| Compound | Symmetry | Case | Method | Remark | Result | lab value |
|---|---|---|---|---|---|---|
| HgInGaS<sub>4</sub> | Aem2 | - | DFT-PBEsol | - | cell volume per atom 23.4 Å³/atom | - |
| Sn3Si | P-4m2 | -1.5% biaxial strain in the (100) plane | DFT-PBE | - | cell volume per atom 31.5 Å³/atom | - |
| TiSe<sub>2</sub> (titanium(IV) selenide) | - | two-dimensional (2D) nanosheet | DFT (LDA) | - | density of states within about 0.2 eV of the Fermi energy 0.316 states/eV per atom | - |
| delafossite ScCuO<sub>2</sub> | R-3m | shear strain of +2.25% between the [11-20] and [1-100] directions | DFT-PBE | doubtful | effective mass of electrons 0.66 m_0 | - |
| WHf₂ReS₅Se₃ | Pm | - | r2SCAN+D3(BJ) | - | formation energy per atom -1.04 eV atom⁻¹ | - |
| NbPt<sub>2</sub>Si<sub>3</sub> | Pmc2<sub>1</sub> | - | DFT-r2SCAN | - | density of states within about 0.4 eV of the Fermi energy 0.280 states/eV per atom | - |
| LaBiAl<sub>2</sub>O<sub>6</sub> | P4<sub>2</sub>/mcm | -1% equibiaxial strain in (001) | PET-OMat-S (machine-learned potential) | - | cell volume per atom 10.9 Å³/atom | - |
| GaAlO<sub>3</sub> | Cm | -2.4% equibiaxial strain in (100) | DFT-PBEsol | - | theoretical energy band gap 3.37 eV | GaAlO3 (alloy, R-3c): band gap = 6.45 eV (film, XPS energy-loss onset) |
| MnFeCo<sub>2</sub> | P2/m | - | DFT-PBE | - | cell parameter a 2.476 Å; b-axis lattice constant 4.020 Å; c-axis lattice parameter 4.710 Å; ρ<sub>calc</sub> 8.208 g/cm³; average nearest-neighbor distance 2.454 Å; lattice parameter β (conventional cell) 99.31 ° | - |
| SrCaZr<sub>2</sub>O<sub>6</sub> | I-42m | +2% axial strain in the [001] direction | DFT-PBEsol | - | cell parameter a 5.646 Å; c-axis lattice parameter 8.453 Å; ρ<sub>calc</sub> 5.006 g/cm³; average nearest-neighbor distance 2.180 Å; shortest O–neighbor distance in the first coordination shell 2.079 Å; longest O–X distance (X = first-shell neighbor) 2.113 Å | - |
| CdBeSeTe | Pmm2 | - | PET-OMat-S (machine-learned potential) | without LO-TO splitting | maximum zone-center phonon frequency (no LO-TO splitting) 453 cm-1 | - |
| Er<sub>2</sub>YCo | Pnma | - | DFT-PBE | - | formation energy per atom -0.17 eV atom⁻¹ | - |
| Au<sub>4</sub>ZrS<sub>4</sub> | I-42m | - | MACE-MPA-0 (machine-learned potential) | - | formation energy per atom -0.30 eV atom⁻¹ | - |
| Ti<sub>2</sub>Nb<sub>5</sub> | C2/m | +1% equibiaxial strain in (001) | DFT-PBE | - | longest Nb–X distance (X = first-shell neighbor) 3.413 Å; ε<sub>⊥</sub> (normal to the (001) plane) -1.142 % | - |
| W6AlSiC4 | P-6m2 | - | DFT-PBEsol | - | cell parameter a 3.063 Å; c-axis lattice parameter 17.87 Å; ρ<sub>calc</sub> 13.79 g/cm³; average nearest-neighbor distance 2.218 Å | - |
| Ge<sub>3</sub>Si<sub>5</sub> | P3m1 | - | DFT-PBEsol | - | theoretical lowest direct bandgap 0.328 eV | - |
| SrHfO<sub>3</sub> (strontium hafnium oxide) | Imma | +1.5% equibiaxial strain in (001) | DFT-PBE | - | longest O–X distance (X = first-shell neighbor) 2.126 Å; ε<sub>⊥</sub> (normal to the (001) plane) -0.965 % | - |
| Bi | P4/nmm | at 1 GPa | optB88-vdW | - | cell volume per atom 34.3 Å³/atom | Bi (R-3m) at ambient pressure: volume = 35.38 Å³/atom (diffraction) |
| RuIn<sub>2</sub> | Fddd | - | MACE-MPA-0 (machine-learned potential) | - | cell volume per atom 18.6 Å³/atom | - |
| TaReS<sub>2</sub>Se<sub>2</sub> | P3m1 | - | rev-vdW-DF2 | - | density of states within about 0.2 eV of the Fermi energy 0.761 states/eV per atom | - |
| PtNi<sub>3</sub>GeSi<sub>3</sub> | Pm | pressure: 3 GPa | DFT-PBEsol | - | density of states within about 0.2 eV of the Fermi energy 0.298 states/eV per atom | - |
| Ca2Ni6P5 | I4/mmm | - | DFT-r2SCAN | - | density of states within about 0.4 eV of the Fermi energy 0.535 states/eV per atom | - |
| Pb<sub>2</sub>HgSe<sub>3</sub> | P-3m1 | - | SCAN | - | density of states within about 0.4 eV of the Fermi energy 0.566 states/eV per atom | - |
| Lu2Si2O7 | C2/m | +3% biaxial strain in the (001) plane, other dimensions held | optB88-vdW | - | effective mass of electrons 0.47 m_0 | - |
| SnSiO<sub>4</sub> | C2/m | - | SevenNet-l3i5 (machine-learned potential) | - | cell volume per atom 10.2 Å³/atom | - |
| Sn<sub>3</sub>Si<sub>3</sub>N<sub>8</sub> | C2 | - | HSE06@PBE | - | theoretical lowest direct bandgap 2.763 eV | - |
| Pb2ZrSnO6 | P4mm | -3.6% uniaxial strain along [001] | HSE06@PBE | - | theoretical lowest direct bandgap 3.618 eV | - |
| CsAuAgCl3 | Ama2 | +1.2% biaxial strain in the (001) plane | DFT-PBE | - | effective mass of electrons 0.99 m_0 | - |
| ScInAl<sub>2</sub>N<sub>4</sub> | P3m1 | -1.5% equibiaxial strain in (11-20) | DFT-PBE | - | effective mass of electrons 0.28 m_0 | - |
| Fe<sub>2</sub>PtNi | P2/m | +1.5% equibiaxial strain in (001) | DFT-PBE | - | magnetic moment 1.63 μB/atom | - |
| LaLuO3 | P3m1 | +0.75% biaxial strain in the (0001) plane | DFT-PBEsol | - | strain-induced change in total energy 1.247 meV atom⁻¹; avg. in-plane stress (+ = tension) 2.033 GPa | - |
| WP (tungsten monophosphide) | P-6m2 | - | DFT-PBEsol | - | cell volume per atom 14.3 Å³/atom | WP (Pnma): volume = 14.39 Å³/atom (diffraction) |